{"formula": "orthorhombic HfWN2", "sg": "Ama2", "xc": "PET-MAD-S 1.6 (machine-learned potential)", "volume per atom [Å³ per atom]": 10.9}
{"formula": "trigonal ScCuS2", "sg": "P3m1", "case": "-2.4% axial strain along [0001] at fixed cross-section", "xc": "PBEsol", "mean nearest-neighbour (NN) spacing [Å]": 2.302, "shortest S–neighbor distance in the first coordination shell [Å]": 2.219, "maximum first-shell S–neighbour separation r_max [Å]": 2.511}
{"formula": "tetragonal BaTiO3", "sg": "P4mm", "xc": "PBE", "formation energy per atom [eV per atom]": -3.10, "experiment": "formation enthalpy -1647 kJ/mol (298 K)"}
{"formula": "tetragonal BaHfS3", "sg": "P4mm", "xc": "PBEsol", "density [g/cm3]": 5.675, "mean nearest-neighbour (NN) spacing [Å]": 2.664, "a-axis length [Å]": 4.940, "c [Å]": 4.941, "⟨d⟩ from the Ba site to its 4 NNs [Å]": 3.472}
{"formula": "K2AuAs", "sg": "Cmcm", "case": "-2% biaxial strain in the (001) plane", "xc": "PBEsol", "remark": "doubtful", "hole eff. mass (directional harmonic avg.) [m₀]": 1.192}
{"formula": "trigonal LiCdCoF6", "sg": "P-31c", "case": "FM", "xc": "PBE", "formation energy per atom [eV per atom]": -2.22}
{"formula": "monoclinic NaBiO2", "sg": "C2/m", "xc": "PBE", "CBM effective mass [m₀]": 0.51}
{"formula": "hexagonal ZrCo6Ge6", "sg": "P6/mmm", "xc": "LDA", "theoretical bandgap [eV]": 0.00}
{"formula": "rocksalt HfC", "sg": "Fm-3m", "xc": "PW91+SOC", "density of states within about 0.2 eV of the Fermi energy [states/eV per atom]": 0.131}
{"formula": "FeCoNi", "sg": "Imm2", "case": "-2% uniaxial strain along [100]", "xc": "MACE-MPA-0 (machine-learned potential)", "volume per atom [Å³ per atom]": 11.2}
{"formula": "cubic MgScAgTl", "sg": "F-43m", "xc": "PBE", "volume per atom [Å³ per atom]": 21.1}
{"formula": "hexagonal HgS", "sg": "P63/mmc", "xc": "PBE", "remark": "doubtful: it includes the strain energy of another functional's geometry", "formation energy per atom [eV per atom]": 0.09, "experiment": "HgS (α (cinnabar), P3121): formation enthalpy -58.2 kJ/mol (298 K)"}
{"formula": "cubic BaCl2", "sg": "Fm-3m", "case": "+1.5% uniaxial strain along [001]", "xc": "LDA", "volume per atom [Å³ per atom]": 30.8, "experiment": "unstrained BaCl2 (Fm-3m): volume 32.95 Å³/atom (diffraction)"}
{"formula": "cubic Cs2PbSnBr6", "sg": "Fm-3m", "case": "uniaxial [001] strain of +1.6%", "xc": "LDA", "CBM effective mass [m₀]": 0.12}
{"formula": "trigonal Tl2Ga2Se3Te", "sg": "P3m1", "xc": "LDA", "volume per atom [Å³ per atom]": 27.7}
{"formula": "vacancy-ordered double perovskite Cs2SnCl6", "sg": "Fm-3m", "xc": "PBE", "εs": 6.8}
{"formula": "orthorhombic SnO", "sg": "Pmn21", "xc": "PBE+D3(BJ)", "a-axis length [Å]": 3.351, "unit-cell edge length b [Å]": 5.724, "c [Å]": 3.867, "density [g/cm3]": 6.032, "mean nearest-neighbour (NN) spacing [Å]": 2.153, "shortest Sn–neighbor distance in the first coordination shell [Å]": 2.153, "experiment": "SnO (P4/nmm): density 6.45 g/cm³ (given as specific gravity)"}
{"formula": "PtSTe", "sg": "P-6m2", "xc": "PBE+D3(BJ)", "volume per atom [Å³ per atom]": 20.6}
{"formula": "trigonal Zn2SSe", "sg": "P3m1", "case": "uniaxial [0001] strain of -1.5%", "xc": "PBEsol", "mean transverse normal strain [%]": 0.393}
{"formula": "trigonal SrMg2Bi2", "sg": "P-3m1", "case": "fixed CaMg2Bi2 cell", "xc": "WC", "theoretical bandgap [eV]": 0.67}
{"formula": "cubic Pt2BeAg", "sg": "Fm-3m", "xc": "PBEsol", "formation energy per atom [eV per atom]": -0.09}
{"formula": "baddeleyite-type TiO2", "sg": "P21/c", "case": "-1.5% equibiaxial strain in (010), other strain components zero", "xc": "revPBE", "theoretical lowest direct bandgap [eV]": 2.283, "experiment": "unstrained TiO2 (anatase, I41/amd): smallest direct gap 3.98 eV (experiment quoted from earlier work)"}
{"formula": "rhombohedral MgZrN2", "sg": "R-3m", "xc": "PBEsol", "theoretical bandgap [eV]": 0.99}
{"formula": "AgIn", "sg": "P3m1", "case": "+1.6% uniaxial strain along [0001]", "xc": "PBE", "average electron speed at the Fermi level [10⁵ m/s]": 9.243}
{"formula": "defect chalcopyrite HgGa2Se4", "sg": "I-4", "case": "+0.75% uniaxial strain along [001]", "xc": "LDA", "CBM effective mass [m₀]": 0.09}
{"formula": "orthorhombic HfNb2TiSi4", "sg": "Pmmm", "case": "at 10 GPa", "xc": "PBEsol", "density of states within about 0.2 eV of the Fermi energy [states/eV per atom]": 0.487}
{"formula": "monoclinic CoPd2Au2Cu", "sg": "Pm", "case": "under biaxial strain of +2% in the (001) plane", "xc": "PBE", "volume per atom [Å³ per atom]": 15.5}
{"formula": "hexagonal Li9Ge4", "sg": "P63/mmc", "xc": "PET-OMAD-S (machine-learned potential)", "G_VRH [GPa]": 24.61, "E_Hill [GPa]": 59.68, "C11 [GPa]": 69.39, "C12 [GPa]": 29.03, "C13 [GPa]": 2.44, "C33 [GPa]": 105.2}
{"formula": "tetragonal LiAlSi", "sg": "P4/nmm", "xc": "SevenNet-l3i5 (machine-learned potential)", "formation energy per atom [eV per atom]": -0.16}
{"formula": "monoclinic Sb2GaP2As", "sg": "Cm", "xc": "AM05", "theoretical bandgap [eV]": 0.15}
{"formula": "AgCuAl2", "sg": "P3m1", "xc": "MACE-MPA-0 (machine-learned potential)", "bulk modulus K [GPa]": 90}
{"formula": "trigonal Cr5P4I4", "sg": "P3m1", "case": "under biaxial strain of +3% in the (0001) plane", "xc": "PBEsol", "density of states within about 0.4 eV of the Fermi energy [states/eV per atom]": 0.330, "spin polarisation of the electronic states near the Fermi level [%]": 45.05, "maximum atom-resolved spin moment [μ_B]": 2.588, "strain energy [meV per atom]": 14.42, "average of the two in-plane principal stresses (tension taken as positive) [GPa]": 3.526}